Simulation summary

Q: What does DFT-LDA give for scheelite-type yttrium orthovanadate [I4$_{1}$/a] (under uniaxial strain of +1% in the [001] direction)?
A: The volume is 11.3 Å³/atom.
As measured, unstrained YVO4 (I41/amd) has a volume of 13.28 Å³/atom (diffraction).

Q: What does MS-PBEl give for InTi$_{2}$ [Cmcm]?
A: The density of states within about 0.2 eV of the Fermi level is 0.883 states/eV per atom.

Task: estimate the TM result for IrCdRbBr$_{4}$Cl$_{2}$ [C2].
Answer: formation energy -1.02 eV/atom

Q: What does r²SCAN give for AgAuRb$_{2}$Se$_{2}$ [C2/m]?
A: The lowest optical phonon at the zone centre (negative if imaginary) is 20.98 cm⁻¹, the mean electronic relative permittivity is 4.219 and the long-wavelength refractive index (mean over directions) is 2.054.